{"compound": "monoclinic Co1 Ni3 O6", "space_group": "Pc", "method": "r2SCAN", "volume [Å³ per atom]": 9}
{"compound": "cubic Ba4 H6 Lu3 Na1 O6", "space_group": "Im-3m", "method": "r2SCAN", "volume [Å³ per atom]": 16}
{"compound": "V4C2H", "space_group": "P-3m1", "method": "r2SCAN", "volume [Å³ per atom]": 10}
{"compound": "tetragonal As2 Fe1 Mn6 Nb1", "space_group": "P4mm", "method": "r2SCAN", "volume [Å³ per atom]": 15}
{"compound": "Bi2MgS4", "space_group": "Pnma", "method": "r2SCAN", "volume [Å³ per atom]": 27}
{"compound": "AgCu2O4", "space_group": "P21/c", "method": "r2SCAN", "volume [Å³ per atom]": 12}
{"compound": "Mg5Ag", "space_group": "P-6m2", "method": "r2SCAN", "volume [Å³ per atom]": 21}
{"compound": "monoclinic Fe2 In1 Ni1 Te3", "space_group": "C2/m", "method": "r2SCAN", "volume [Å³ per atom]": 23}
{"compound": "cubic Al1 C1 Ta2 Zr3", "space_group": "Fd-3m", "method": "PBEsol", "volume [Å³ per atom]": 18}
{"compound": "trigonal Mg5 O78 Ru1 Te36", "space_group": "P3", "method": "r2SCAN", "volume [Å³ per atom]": 14}
{"compound": "triclinic Ca1 Ni2 O5", "space_group": "P-1", "method": "r2SCAN+U+rVV10", "volume [Å³ per atom]": 11}
{"compound": "Hf3SnO8", "space_group": "P2/c", "method": "r2SCAN", "volume [Å³ per atom]": 12}
{"compound": "tetragonal Ge6 Si1 Sn1", "space_group": "P-42m", "method": "HSE06", "volume [Å³ per atom]": 24}
{"compound": "hexagonal Mo1 Sn3 Ti5", "space_group": "P63/mcm", "method": "r2SCAN", "volume [Å³ per atom]": 18}
{"compound": "CaSnN2", "space_group": "Pna21", "method": "r2SCAN+rVV10", "volume [Å³ per atom]": 16}
{"compound": "rhombohedral Ru15 Sb1 Ti16", "space_group": "R3m", "method": "r2SCAN", "volume [Å³ per atom]": 15}
{"compound": "cubic As1 Sc1 Te1", "space_group": "P213", "method": "r2SCAN", "volume [Å³ per atom]": 27}
{"compound": "LiCuO2", "space_group": "P21/c", "method": "r2SCAN", "volume [Å³ per atom]": 9}
{"compound": "orthorhombic Ba1 O1 Rb2 Te1", "space_group": "P212121", "method": "HSE06+D3", "volume [Å³ per atom]": 31}
{"compound": "rhombohedral Hf5 S8", "space_group": "R-3m", "method": "r2SCAN", "volume [Å³ per atom]": 20}
{"compound": "orthorhombic Ba3 O6 Y2", "space_group": "Cmce", "method": "PBEsol", "volume [Å³ per atom]": 18}
{"compound": "cubic Bi1 S2 Tl1", "space_group": "Fd-3m", "method": "r2SCAN", "volume [Å³ per atom]": 27, "measured": "Bi1 S2 Tl1 (R-3m): volume 26.59 Å³/atom (295 K, diffraction)"}
{"compound": "tetragonal Ga1 Li1 Mg2 Te4", "space_group": "I-4", "method": "r2SCAN+rVV10", "volume [Å³ per atom]": 31}
{"compound": "orthorhombic Ca2 Nb1 O4", "space_group": "Pbca", "method": "r2SCAN", "volume [Å³ per atom]": 13}
{"compound": "monoclinic F7 H12 N3 O6 Ti4", "space_group": "C2", "method": "r2SCAN+rVV10", "volume [Å³ per atom]": 8}
{"compound": "tetragonal Au10 Hf5 In2 Zn3", "space_group": "I4/mmm", "method": "r2SCAN", "volume [Å³ per atom]": 18}
{"compound": "orthorhombic Ni1 P2 W1", "space_group": "Pmn21", "method": "r2SCAN", "volume [Å³ per atom]": 14}
{"compound": "orthorhombic B1 Ir1 Pt1", "space_group": "Pnma", "method": "r2SCAN+rVV10", "volume [Å³ per atom]": 12}
{"compound": "orthorhombic Na1 O7 Rh2 Y2", "space_group": "Cmc21", "method": "r2SCAN+rVV10", "volume [Å³ per atom]": 12}
{"compound": "orthorhombic Pb1 S1", "space_group": "Pnma", "method": "HSE06+D3", "volume [Å³ per atom]": 25, "measured": "Pb1 S1 (Fm-3m): volume 25.86 Å³/atom (120 K, diffraction)"}
{"compound": "cubic Be24 Sn1 Te32 Zn7", "space_group": "P-43m", "method": "r2SCANh", "volume [Å³ per atom]": 24}
{"compound": "BaY2O4", "space_group": "Pnma", "method": "HSE06", "volume [Å³ per atom]": 15}